Computed values

## Hg7SrCs16I8Br24 in Cm
HSEsol results
theoretical minimum direct band gap: 3.55 eV
theoretical fundamental gap including spin–orbit effects: 3.33 eV
mass per unit volume: 4.49 g/cm3
E_hull (compound itself excluded from the hull): 21 meV atom⁻¹

## In2CaP2 in P63/mmc
HSE results
theoretical minimum direct band gap: 1.33 eV
theoretical fundamental gap including spin–orbit effects: 1.15 eV

## VTi2O5 in Cc
r²SCAN+U results
theoretical minimum direct band gap: 0.58 eV

## Ag2Cs3F6 in C2/c
HSE results
theoretical minimum direct band gap: 2.32 eV
theoretical fundamental gap including spin–orbit effects: 2.28 eV

## GaLaTe2 in P21/m
HSE results
theoretical minimum direct band gap: 1.60 eV
theoretical fundamental gap including spin–orbit effects: 1.47 eV

## chalcopyrite magnesium germanium arsenide
HSE results
theoretical minimum direct band gap: 1.51 eV
mass per unit volume: 4.15 g/cm3
E_hull (compound itself excluded from the hull): 8 meV atom⁻¹

## VO(SeO3) (vanadyl selenite) in P21/c
HSE results
theoretical minimum direct band gap: 3.84 eV
mass per unit volume: 3.98 g/cm3
E_hull (compound itself excluded from the hull): 0 meV atom⁻¹

## Ga4Se3S in Cm
HSE results
theoretical minimum direct band gap: 2.00 eV
theoretical fundamental gap including spin–orbit effects: 1.97 eV

## CuNa2P in Cmcm
r²SCAN+rVV10 results
theoretical minimum direct band gap: 0.99 eV

## AuKI3 in P21/c
HSE results
theoretical minimum direct band gap: 0.87 eV
theoretical fundamental gap including spin–orbit effects: 0.69 eV

## Cu3GdPb2Sr2O8 in P4/mmm
r²SCAN results
theoretical minimum direct band gap: 0.59 eV

## MgB2O4 in C2/c
HSE results
theoretical minimum direct band gap: 8.93 eV
mass per unit volume: 3.33 g/cm3
E_hull (compound itself excluded from the hull): 39 meV atom⁻¹

## Ga2TeSe2 in Cc
HSE results
theoretical minimum direct band gap: 1.15 eV
theoretical fundamental gap including spin–orbit effects: 1.09 eV

## MgCd3Te4 in I-42m
HSE results
theoretical minimum direct band gap: 2.01 eV
theoretical fundamental gap including spin–orbit effects: 1.72 eV

## Cd5SeS4 in I-4m2
HSE results
theoretical minimum direct band gap: 1.93 eV
theoretical fundamental gap including spin–orbit effects: 1.86 eV

## Ba4MgC4N8F2 in I-4
HSE results
theoretical minimum direct band gap: 4.99 eV
theoretical fundamental gap including spin–orbit effects: 4.92 eV
mass per unit volume: 3.78 g/cm3
E_hull (compound itself excluded from the hull): 93 meV atom⁻¹

## ZnTlF3 in Pm-3m
HSE results
theoretical minimum direct band gap: 5.22 eV

## KZnPO4 (potassium zinc phosphate) in P21
HSE results
theoretical minimum direct band gap: 5.63 eV

## Ba4Mn3O10 in Cmce
HSE results
theoretical minimum direct band gap: 3.78 eV
mass per unit volume: 6.13 g/cm3
E_hull (compound itself excluded from the hull): -8 meV atom⁻¹

## KSrDyWO6 in F-43m
HSE results
remark: 4f levels left out
theoretical minimum direct band gap: 4.00 eV

## BaCu2SnS4 in Ama2
HSE results
theoretical minimum direct band gap: 2.02 eV
theoretical fundamental gap including spin–orbit effects: 2.02 eV
expt.: BaCu2SnS4 (trigonal, P31): band gap 1.96 eV

## monoclinic LiVO3 in C2/c
HSE results
theoretical minimum direct band gap: 4.77 eV
expt.: band gap 3.1 eV (powder, 295 K, diffuse reflectance)

## SnNb2CP6O24 in R3
r²SCANh results
theoretical minimum direct band gap: 3.71 eV
theoretical fundamental gap including spin–orbit effects: 3.67 eV
mass per unit volume: 3.28 g/cm3
E_hull (compound itself excluded from the hull): 119 meV atom⁻¹

## AlCuSiSe4 in I-4
HSE results
theoretical minimum direct band gap: 3.23 eV
mass per unit volume: 4.37 g/cm3
E_hull (compound itself excluded from the hull): 21 meV atom⁻¹
expt.: AlCuSiSe4 (tetragonal): density 4.23 g/cm³

## Cr2MnLi3O6 in P-1
HSE results
theoretical minimum direct band gap: 3.52 eV

## alpha-lanthanum sulfide
HSE06+D3 results
theoretical minimum direct band gap: 1.61 eV
theoretical fundamental gap including spin–orbit effects: 1.56 eV
mass per unit volume: 5.20 g/cm3
E_hull (compound itself excluded from the hull): -100 meV atom⁻¹
expt.: density 4.9 g/cm³ (α, pycnometry); La2S3 (phase not stated): band gap 2.77 eV; La2S3 (γ, Th3P4-defect structure, I-43d): optical gap 2.8 eV

## GaBe2CuS4 in I-42m
PBE0 results
theoretical minimum direct band gap: 4.31 eV
mass per unit volume: 3.52 g/cm3
E_hull (compound itself excluded from the hull): 32 meV atom⁻¹

## AgCdInS3 in Cm
HSE results
theoretical minimum direct band gap: 1.25 eV
theoretical fundamental gap including spin–orbit effects: 1.25 eV

## ilmenite-type magnesium metagermanate in R-3
HSE results
theoretical minimum direct band gap: 6.08 eV
theoretical fundamental gap including spin–orbit effects: 5.94 eV
expt.: MgGeO3 (Pbca): optical gap 5.68 eV (polycrystal, 295 K, diffuse reflectance)

## perovskite SrTaO2N in I4/mcm
HSE results
theoretical minimum direct band gap: 2.03 eV
mass per unit volume: 8.11 g/cm3
E_hull (compound itself excluded from the hull): 49 meV atom⁻¹
expt.: band gap 2.2 eV (perovskite)

## Zn4KSb3O12 in R3
HSE results
theoretical minimum direct band gap: 3.89 eV

## tetragonal calcium titanate in I4/mcm
HSE results
theoretical minimum direct band gap: 3.87 eV
expt.: CaTiO3 (orthorhombic perovskite, Pnma): smallest direct gap 3.5 eV (Gamma-Gamma, approximate)